Calculated properties

At the LAK level, RbLi2BP2 [I4/mmm] shows a volumetric mass density of 2.21 g/cc.
According to PBE, Ca2LaCu [Pnma] has a magnetic moment of 0.00 Bohr magnetons per atom.
At the r2SCAN+rVV10 level, InAlBr4 [I41/a] shows a cell volume per atom of 32.7 Å3/atom.
According to r2SCAN, NaAu$_2$Ga$_2$ [I4/mmm, No. 139] has a volumetric mass density of 8.99 g/cc, a decomposition energy ΔE$_d$ (compound minus competing phases) of 23 meV atom⁻¹, a cohesive energy of 3.02 eV/atom and a density of states at the Fermi energy of 0.31 per eV per atom.
According to HSE06, CsK$_2$As$_7$ [P$\bar{1}$, No. 2] has a calculated electronic band gap of 2.24 eV.
At the PBE level, MnRh4Al3 [Im-3m] shows a magnetic moment of 0.00 Bohr magnetons per atom.
At the r2SCAN level, CoFe$_2$V$_3$O$_8$ [R$\bar{3}$m, No. 166] (remark: the magnetic order is undecided) shows a max. atomic moment of 3.48 μB and an absolute value of the spin polarization at E$_F$ of 23 %.
At the r2SCAN0 level, LiYF4 [Cmcm] shows a cell volume per atom of 12.0 Å3/atom. Experiment gives LiYF4 (I41/a) a volume of 11.93 Å³/atom (diffraction).